DFT results

GFN1-xTB (tight binding) run on SiGe3C4 (space group P-43m), +3% biaxial strain in the (111) plane finished: energy relative to the unstrained cell = 26.08 meV/atom, mean in-plane stress, positive in tension = 10.93 GPa
DFT-PBE run on AlB2-type YB2 (space group P6/mmm, No. 191), +1.6% isotropic strain within the (0001) plane finished: strain normal to the (0001) plane = -0.652 %
DFT (r2SCAN) run on monoclinic Ir1 Ru4 (space group Cm, No. 8) finished: density of states within about 0.2 eV of the Fermi level = 0.738 states/eV per atom
PET-MAD-S 1.6 (machine-learned potential) run on monoclinic P4 Pd1 Zn1 (space group Pc, No. 7), uniaxial strain ∥ [001]: -3% finished: volume = 17 Å³/atom
DFT (LDA) run on Hf3Zr2S3Se7 (space group P3m1) (remark: doubtful: it includes the strain energy of another functional's geometry) finished: formation energy = -1.5 eV/atom
DFT-PBE run on alpha′-Ga2S3 (space group Cc, No. 9), +4.5% shear deformation between [100] and [010] finished: mean distance to the nearest neighbour = 2.287 Å, shortest distance from S to its first shell of neighbours = 2.240 Å, longest distance from S to its first shell of neighbours = 2.382 Å
DFT (r2SCAN) run on sphalerite (ZnS) finished: calculated band gap = 2.7 eV [experiment: band gap = 3.7 eV (295 K, optical transmission)]
rev-vdW-DF2 run on monoclinic Ge4 Se3 Te1 (space group Pm, No. 6) finished: formation energy = -0.2 eV/atom
DFT-PBEsol run on MgCl2 (space group P42/mnm) finished: hole mass (harmonic mean over directions) = 1.450 m_e
PET-OMAD-S (machine-learned potential) run on monoclinic Li3 S5 Se1 V3 (space group Cm, No. 8) finished: formation energy = -1.2 eV/atom
PET-OMAD-S (machine-learned potential) run on B5P3AsSb (space group R3m) (remark: without LO-TO splitting) finished: highest zone-center phonon = 774 cm-1
DFT-PBE run on Ir1 Nb1 S4, 2D form finished: mean distance to the nearest neighbour = 2.422 Å, height between the outermost atoms = 3.068 Å, lattice constant a = 3.455 Å, lattice constant b = 5.418 Å, mean distance from the Ir site to its 6 nearest neighbours = 2.420 Å
DFT (r2SCAN) run on orthorhombic Cd3 Se2 Te1 (space group Cmc21, No. 36), uniaxial strain ∥ [100]: -3.6% finished: lowest optical phonon at the zone centre (negative if imaginary) = 30.21 cm⁻¹
DFT (r2SCAN) run on trigonal C2 Mo1 Si1 (space group P3m1, No. 156), P3m1 ordering, 38% unlike pairs finished: calculated band gap = 0.0 eV
DFT-PBEsol run on trigonal Ge1 Si2 Sn1 (space group P3m1, No. 156) finished: volume = 24 Å³/atom
DFT-PBE run on G-phase Zr6Co7Al16 finished: formation energy = -0.6 eV/atom
rev-vdW-DF2 run on NbW2ReS8 (space group Pmm2), +1.6% uniaxial strain along [001], other dimensions held (remark: doubtful) finished: electron effective mass = 0.71 m_e
PET-OMat-S (machine-learned potential) run on cubic B3 In1 N4 (space group P-43m, No. 215) finished: formation energy = -0.2 eV/atom
MACE-MPA-0 (machine-learned potential) run on trigonal C2 Nb1 Si1 Ta2 (space group P-3m1, No. 164) finished: formation energy = -0.5 eV/atom
DFT-PBEsol run on PtPd2NiSi4 (space group Pm) finished: shortest distance from Si to its first shell of neighbours = 2.342 Å, longest distance from Si to its first shell of neighbours = 2.789 Å
DFT-PBE run on FeNiN (space group P4/mmm), +1.5% biaxial strain in the (001) plane finished: volume = 10 Å³/atom
DFT-PBEsol run on orthorhombic O5 Ta2 (space group Pmmn, No. 59), uniaxial strain ∥ [001]: +1.5% finished: energy relative to the unstrained cell = 3.046 meV/atom, uniaxial stress, positive in tension = 4.686 GPa
DFT-PBE run on Bi1 In1 Se3, 2D form (remark: without LO-TO splitting) finished: highest zone-center phonon = 188 cm-1
DFT-PBEsol run on trigonal Hf1 O6 Ti1 V1 (space group P3m1, No. 156) finished: density of states within about 0.2 eV of the Fermi level = 0.306 states/eV per atom, spin polarisation near the Fermi level = 100 %, largest spin moment on one atom = 0.915 μB
rVV10 run on Li4Fe4As3Bi (space group P4mm), spins alternating (100) planes finished: magnetic moment = 0.0 μB/atom
DFT-PBE run on α-cristobalite SiO2, uniaxial strain ∥ [001]: -0.5% finished: static dielectric constant = 4 [experiment: unstrained SiO2 (cristobalite, P41212): static permittivity = 3.81 (ceramic, microwave frequency)]
DFT (LDA) run on In2AlPAs2 (space group Cm), -0.8% uniaxial strain along [010] finished: electron effective mass = 0.05 m_e
DFT (LDA) run on trigonal C2 Ge1 Si1 (space group P3m1, No. 156), P3m1 ordering, 38% unlike pairs (remark: doubtful: it includes the strain energy of another functional's geometry) finished: energy relative to the P3m1 order with 25% unlike pairs = -3.400 meV/atom
r2SCAN+SOC run on tetragonal Ge2 Si1 Zr1 (space group P-4m2, No. 115) finished: density of states within about 0.2 eV of the Fermi level = 0.375 states/eV per atom, mean Fermi velocity = 3.078 10⁵ m/s
SCAN run on orthorhombic Ge1 Si7 W4 (space group Amm2, No. 38), at a pressure of 4 GPa finished: density of states within about 0.4 eV of the Fermi level = 0.097 states/eV per atom
PET-OMat-S (machine-learned potential) run on tetragonal Bi2 Mn2 O3 Se2 (space group I4/mmm, No. 139), uniaxial strain ∥ [100]: +3% (remark: not the ground state) finished: volume = 18 Å³/atom
DFT (LDA) run on cubic Fe4 N1 (space group P-43m, No. 215) finished: magnetic moment = 1.5 μB/atom [experiment: Fe4 N1 (γ' perovskite-type, Pm-3m): saturation moment per atom = 1.74 μB (powder, 80 K, saturation magnetization)]